Crystal  Space group  System  Method  Remark  Result  observed
MgTi4O8  No. 119  -  r2SCAN meta-GGA  -  lattice constant a 5.954 Å; lattice constant c 8.420 Å  -
ordered ScHf0.5Zr2Ti0.5  No. 123  -  r2SCAN meta-GGA  -  lattice constant a 4.506 Å; lattice constant c 8.876 Å  -
Sc2Pd2Ag  No. 127  Zn_Pd, substitution level 1/12  r2SCAN meta-GGA  -  lattice constant a 7.436 Å; lattice constant c 3.330 Å; mean distance from the doped site to its 9 nearest neighbours 2.809 Å; change in volume per atom 0.050 %  -
Pd2Au5Zn  No. 55  Ga_Au (site 3 of 3), substitution level 1/20  r2SCAN meta-GGA  -  lattice constant a 5.741 Å; lattice constant b 11.42 Å; lattice constant c 3.978 Å; mean distance from the doped site to its 12 nearest neighbours 2.813 Å; change in volume per atom -0.470 %  -
LaNi3Cu2  No. 191  -  r2SCAN meta-GGA  -  lattice constant a 5.047 Å; lattice constant c 3.931 Å  -
PbCdBr2I2  No. 2  -  r²SCAN+rVV10  -  lattice constant a 4.286 Å; lattice constant b 7.551 Å; lattice constant c 7.858 Å; density 5.685 g/cm³; mean distance to the nearest neighbour 2.918 Å; mean distance from Pb to its 6 nearest neighbours 3.097 Å  -
La2MoO6  No. 142  Fe_Mo, substitution level 1/4  DFT (PBEsol)  -  lattice constant a 5.756 Å; lattice constant c 31.50 Å; mean distance from the doped site to its 4 nearest neighbours 1.668 Å; change in volume per atom -0.629 %  -
KLa2TaO6  No. 146  Mo_Ta, substitution level 1/4  HSE06 hybrid DFT  -  lattice constant a 6.075 Å; lattice constant c 14.38 Å; mean distance from the doped site to its 6 nearest neighbours 1.974 Å; change in volume per atom -0.693 %  -
CoPt2  I4/mmm  Ni substituting for Pt, 1 in 18  r2SCAN meta-GGA  -  lattice constant a 2.707 Å; lattice constant c 11.35 Å; mean distance from the doped site to its 12 nearest neighbours 2.680 Å; change in volume per atom -1.189 %  -
strontium monofluorophosphate  No. 14  -  HSE06 hybrid DFT  -  lattice constant a 6.776 Å; lattice constant b 7.125 Å; lattice constant c 8.760 Å; density 3.684 g/cm³; mean distance to the nearest neighbour 1.694 Å; β of the conventional cell 127.7 °  a = 6.717, b = 7.118, c = 8.67 Å (293 K, powder X-ray diffraction, on the paper's own axes)
Ca6Pd2Ge  No. 157  -  r2SCAN meta-GGA  -  lattice constant a 7.817 Å; lattice constant c 4.686 Å  -
TiCoNi2  No. 123  Fe_Ni, substitution level 1/16  DFT (PBEsol)  -  lattice constant a 3.509 Å; lattice constant c 3.640 Å; mean distance from the doped site to its 12 nearest neighbours 2.515 Å; change in volume per atom 0.256 %  -
IrRhNiAl3  No. 156  Hg_Al (next to 3 Ir, 2 Ni and 3 Rh), substitution level 1/18  r2SCAN meta-GGA  -  lattice constant a 4.205 Å; lattice constant c 5.153 Å; mean distance from the doped site to its 8 nearest neighbours 2.689 Å; change in volume per atom 1.764 %  -
CoSi4  P3121  Sn substituting for Si (site 2 of 3), 1 in 24  r2SCAN meta-GGA  -  lattice constant a 5.746 Å; lattice constant c 7.298 Å; mean distance from the doped site to its 7 nearest neighbours 2.691 Å; change in volume per atom 2.460 %  -
TiNbMnRu  P4mm  -  r2SCAN meta-GGA  -  lattice constant a 3.062 Å; lattice constant c 6.129 Å; density 8.577 g/cm³; mean distance to the nearest neighbour 2.630 Å; shortest distance between two atoms 2.619 Å  -
Y3AlC3  No. 51  -  r2SCAN meta-GGA  -  lattice constant a 7.051 Å; lattice constant b 3.582 Å; lattice constant c 9.970 Å  -
CaY2O2  No. 139  -  r2SCAN meta-GGA  -  lattice constant a 3.908 Å; lattice constant c 17.23 Å; density 3.153 g/cm³; mean distance to the nearest neighbour 2.562 Å; shortest distance between two atoms 2.226 Å  -
ordered In0.375Ga0.625P  No. 42  Si_Ga (site 3 of 4), x_Si = 10%  r2SCAN meta-GGA  -  lattice constant a 7.987 Å; lattice constant b 7.968 Å; lattice constant c 22.21 Å; mean distance from the doped site to its 4 nearest neighbours 2.293 Å; change in volume per atom -0.265 %  -
TlCu2BiCl6  No. 148  Pb_Bi, substitution level 1/4  r2SCAN meta-GGA  -  lattice constant a 6.949 Å; lattice constant c 21.41 Å; mean distance from the doped site to its 6 nearest neighbours 2.864 Å; change in volume per atom 0.933 %  -
Mg2PdZn5  No. 139  Cu_Mg, substitution level 1/8  r2SCAN meta-GGA  doubtful: the k-mesh, or the interpolation on it, may be too coarse  lattice constant a 5.595 Å; lattice constant c 7.637 Å  -
UPt5  No. 216  Au_Pt (6-fold site), x_Au = 20%  DFT (PBEsol)  -  lattice constant a 7.450 Å; mean distance from the doped site to its 6 nearest neighbours 2.628 Å; change in volume per atom 2.543 %  -
Sn6GeSi5  No. 6  Al_Sn (site 3 of 6), substitution level 1/12  r2SCAN meta-GGA  -  lattice constant a 7.355 Å; lattice constant b 4.196 Å; lattice constant c 10.47 Å; mean distance from the doped site to its 4 nearest neighbours 2.631 Å; change in volume per atom -1.633 %  -
Pt2NiAl3  P-4m2  Fe substituting for Al (site 1 of 3), 1 in 12  r2SCAN meta-GGA  -  lattice constant a 4.067 Å; lattice constant c 5.966 Å; mean distance from the doped site to its 4 nearest neighbours 2.526 Å; change in volume per atom -0.063 %  -
Bi4Ta2O11  No. 2  P_O (site 4 of 11), substitution level 1/22  HSE06 hybrid DFT  -  lattice constant a 6.728 Å; lattice constant b 7.632 Å; lattice constant c 10.10 Å; mean distance from the doped site to its nearest neighbour 2.566 Å; change in volume per atom 1.926 %  -
HfZrSnSe6  -  Ta_Zr in a sheet, substitution level 1/4  r2SCAN meta-GGA  -  lattice constant a 6.604 Å; height between the outermost atoms 3.156 Å; mean distance from the doped site to its 6 nearest neighbours 2.603 Å; change in area per atom -0.306 %  -
Na3Ca3AlAs4  P63mc  Se substituting for As (4-fold site), 1 in 16  r2SCAN meta-GGA  -  lattice constant a 9.417 Å; lattice constant c 7.157 Å; mean distance from the doped site to its nearest neighbour 2.649 Å; change in volume per atom 0.025 %  -
Nb6Mo5Mn  No. 71  -  r2SCAN meta-GGA  -  lattice constant a 4.521 Å; lattice constant b 6.396 Å; lattice constant c 13.54 Å; density 9.266 g/cm³; mean distance to the nearest neighbour 2.742 Å; shortest distance between two atoms 2.734 Å  -
ordered GaP0.25As0.75  No. 115  Te_P, substitution level 1/4  r2SCAN meta-GGA  -  lattice constant a 4.023 Å; lattice constant c 11.30 Å; mean distance from the doped site to its 4 nearest neighbours 2.692 Å; change in volume per atom 3.490 %  -
sodium perrhenate  No. 88  -  r2SCAN meta-GGA  -  lattice constant a 5.335 Å; lattice constant c 11.58 Å; density 5.506 g/cm³; mean distance to the nearest neighbour 1.869 Å; shortest distance between two atoms 1.745 Å  a = 5.36, c = 11.72 Å (scheelite type), density = 5.39 g/cm³ (298 K)
2H epsilon-gallium selenide  -  Mg_Se (site 2 of 2), substitution level 1/16  r²SCAN+rVV10  -  lattice constant a 3.758 Å; lattice constant c 15.68 Å; mean distance from the doped site to its 3 nearest neighbours 2.777 Å; change in volume per atom -2.290 %  -
vanadium tetraphosphide  -  (001) film, thickness: approx. 8 Å  DFT (PBEsol)  -  lattice constant a 5.222 Å; lattice constant b 10.92 Å; mean distance to the nearest neighbour 2.213 Å; height between the outermost atoms 6.409 Å  -
Co3PdNi2  No. 123  -  DFT (PBEsol)  -  lattice constant a 2.507 Å; lattice constant c 10.70 Å; density 9.896 g/cm³; mean distance to the nearest neighbour 2.467 Å; shortest distance between two atoms 2.459 Å  -